rVV10 predicts that Ti2ZrS3Se3 in P3m1 has an elastic constant C33 of 42.62 GPa, an elastic constant C44 of 11.49 GPa and a Poisson's ratio (Hill average) of 0.247. GGA-PBEsol gives CuSrAsF in P4/nmm (strained +3.38% in shear between [100] and [001]) a density of states within about 0.2 eV of the Fermi level of 0.365 states/eV per atom, an energy relative to the unstrained cell of 2.580 meV/atom and a shear stress of 1.391 GPa. LDA gives Mn3HgS2Te2 in Cm (remark: doubtful: the gap is so narrow that the bands may be crossed or inverted) a theoretical band gap of 0.09 eV. r2SCAN+D3(BJ)-ATM gives Sc2Sr3O5S in P4/mmm (remark: doubtful) a hole mass (harmonic mean over directions) of 1.039 m_e. r²SCAN predicts that AgYSrSeTe2 in Cmcm has an energy of formation of -1.54 eV per atom. PET-OMat-S (machine-learned potential) gives ZnCs2SiTe4 in I-42m a bulk modulus of 15 GPa. r²SCAN predicts that La2Ir2Ni in Immm (+4.5% biaxial strain in the (001) plane) has a lattice constant a of 4.470 Å, a lattice constant b of 5.930 Å, a lattice constant c of 8.346 Å, a density of 10.82 g/cm³, a mean distance to the nearest neighbour of 2.736 Å and a shortest distance from Ni to its first shell of neighbours of 2.644 Å. PET-OMAD-S+D3(BJ) (machine-learned potential) predicts that NaCl-type barium telluride (at 2 GPa) has a volume of 38.0 Å³ per atom. Experiment gives BaTe (Fm-3m) at ambient pressure a volume of 42.62 Å³/atom (diffraction).